DFT results

Ni5CuSb2 [R-3m], R-3m chemical order, 50% hetero-pairs by MACE-MPA-0 (machine-learned potential) => enthalpy of formation -0.01 eV per atom
Mg6TiO8 [Fm-3m] by WC (remark: doubtful: it includes the strain energy of another functional's geometry) => enthalpy of formation -2.92 eV per atom
W3ReO12 [Cm] by DFT (r2SCAN) => enthalpy of formation -2.13 eV per atom
Ta4RuAu [P4/mmm] by DFT (r2SCAN) => enthalpy of formation -0.09 eV per atom
Mg2LaWO6 [R3] by RPA@r2SCAN => enthalpy of formation -2.81 eV per atom
dicobalt silicide (Co2Si) [P6_3/mmc] by DFT (PBEsol) => enthalpy of formation -0.44 eV per atom [lab value: Co2Si (Pnma): formation enthalpy = -27.6 kcal/mol, or -0.399 eV/atom (298 K, listed as formation energy)]
Fe5Co2 [C2/m] by DFT (r2SCAN) (remark: doubtful: it includes the strain energy of another functional's geometry) => enthalpy of formation -0.11 eV per atom
Ni7Sn3 [C2/m] by DFT (PBEsol) => enthalpy of formation -0.18 eV per atom
Fe5Sn [P-3m1] by WC (remark: doubtful: it includes the strain energy of another functional's geometry) => enthalpy of formation 0.03 eV per atom
La2AsBr2 [P-3m1] by RPA@r2SCAN => enthalpy of formation -1.98 eV per atom
ordered ZnSn0.5Ge0.5P2 [C2], C2 ordered phase by hybrid DFT (HSE06) => enthalpy of formation -0.25 eV per atom
Cu2ZnCl4 [I-42m] by r2SCAN+rVV10 (remark: doubtful: it includes the strain energy of another functional's geometry) => enthalpy of formation -0.92 eV per atom
Cs2TeCl4I2 [I4/m] by DFT (PBEsol) => enthalpy of formation -1.26 eV per atom
Tl4F3Br [Pmmm] by DFT-LDA (remark: doubtful: it includes the strain energy of another functional's geometry) => enthalpy of formation -1.37 eV per atom
AsTe [Fm-3m] by SCAN => enthalpy of formation 0.09 eV per atom
sodium metatantalate (NaTaO3) [Cmcm] by WC (remark: doubtful: it includes the strain energy of another functional's geometry) => enthalpy of formation -2.69 eV per atom [lab value: NaTaO3 (orthorhombic perovskite, Pnma): formation enthalpy = -1378 kJ/mol (powder, 298 K, oxide melt solution calorimetry with thermochemical cycle)]
TaSn4S7Se3 [P3m1] by HSE06+D3(BJ) (remark: doubtful: it includes the strain energy of another functional's geometry) => enthalpy of formation -0.62 eV per atom
BaMgAg2Nb2O8 [P-3] by hybrid DFT (HSE06) (remark: doubtful: two programs disagree under PBEsol) => enthalpy of formation -2.31 eV per atom
HgB2C8N8 [P-3m1] by PET-MAD-S 1.6+D3(BJ) (machine-learned potential) => enthalpy of formation 0.31 eV per atom
Cr2PdTe6 [P-31m] by OFR2 (remark: doubtful: it includes the strain energy of another functional's geometry) => enthalpy of formation -0.29 eV per atom
C8H18N2Se4 [C2/m] by r2SCAN+D3(BJ) => enthalpy of formation -0.08 eV per atom
ordered Mg0.5Cd0.5Pd2Ga [P4/mmm] by vdW-DF2 => enthalpy of formation -0.47 eV per atom
Cr4ZrSe8 [P-3m1] by mBEEF (remark: doubtful: it includes the strain energy of another functional's geometry) => enthalpy of formation -0.78 eV per atom
BaB2GeO6 [R-3] by SCAN+rVV10 => enthalpy of formation -2.68 eV per atom
BaCu2P2 [P4/nmm] by r2SCAN-L (remark: doubtful: it includes the strain energy of another functional's geometry) => enthalpy of formation -0.56 eV per atom
Ba2Mg6GaSi2 [Cm] by SevenNet-l3i5 (machine-learned potential) => enthalpy of formation -0.21 eV per atom
Ba2CaScTi2O9 [P-3m1] by DFT-LDA => enthalpy of formation -3.38 eV per atom
MgNi2Al [P4/mmm] by r2SCAN+rVV10 => enthalpy of formation -0.40 eV per atom
CsRuO3 [R-3m] by DFT-LDA (remark: doubtful: it includes the strain energy of another functional's geometry) => enthalpy of formation -1.60 eV per atom
Tl2S5 [C2/m] by PET-MAD-S 1.6 (machine-learned potential) => enthalpy of formation -0.15 eV per atom
Ba4Co2AuZn [P-6m2] by DFT (PBEsol) => enthalpy of formation -0.01 eV per atom
LiZrPtGa [F-43m] by rSCAN => enthalpy of formation -0.93 eV per atom